K₂TaNbO₆ (potassium tantalum niobium oxide) (space group P4mm), biaxially strained by -2% in the (001) plane / HSE06@PBE / calculated band gap 3.63 eV [lab value: unstrained KTa0.5Nb0.5O3 (alloy): band gap 3.6 eV]
ScTi₃N₄ (scandium titanium nitride) (space group Cmmm) / PBE / calculated band gap 0.00 eV
Pb₈S₆SeTe (space group R3̄m), -1% axial strain in the [0001] direction / SCAN / calculated band gap 0.55 eV
MgZn₃Cd₂O₆ (magnesium zinc cadmium oxide) (space group Cm), biaxially strained by +2% in the (100) plane / PW91 / calculated band gap 0.63 eV
Li₃Ru₃PdO₈ (lithium ruthenium palladium oxide) (space group R3̄m) / r2SCAN / calculated band gap 0.00 eV
Cs₃PBr₆ (space group Fm3̄m) / B3LYP / calculated band gap 3.77 eV
NiAg2Al3 (space group P4/mmm) / PBEsol / calculated band gap 0.00 eV
TiO₂ (titanium oxide) (space group P4₁2₁2), at 4.5 gigapascals / PBE0 / calculated band gap 5.87 eV [lab value: TiO2 (phase not stated) at ambient pressure: band gap 3.05 eV (above 800 K)]
fcc Ni, biaxially strained by -1.5% in the (001) plane / WC / calculated band gap 0.00 eV [lab value: unstrained Ni (Fm-3m): band gap 0 eV (a metal, no gap)]
Al4TeSe2S (space group P3m1), on the lattice of Ga4TeSe2S / LDA / calculated band gap 0.62 eV
Sn₂CSi₅ (space group Cmm2), -1.5% axial strain in the [010] direction / revPBE+D3(BJ) / calculated band gap 0.00 eV
CuAu-ordered GaSb₀.₅As₀.₅, at 4 gigapascals / HSE06 / calculated band gap 0.56 eV [lab value: GaSb0.5As0.5 (alloy, F-43m) at ambient pressure: band gap 0.81 eV]
Ti3TaSi8 (space group Cm), +2.4% uniaxial strain along [010] / AM05 / calculated band gap 0.00 eV
intermetallic AgCu₂Au (space group P3m1), using the AgCu₂In cell parameters / PBEsol / calculated band gap 0.00 eV
ordered Mg₀.₅Zn₀.₅F₂ (space group P4̄2₁m), biaxially strained by -1% in the (001) plane / LDA / calculated band gap 4.42 eV
PtPdSi₂ (platinum palladium silicide) (space group Pmn2₁), under +1.12% shear between [001] and [100] / PBEsol / calculated band gap 0.00 eV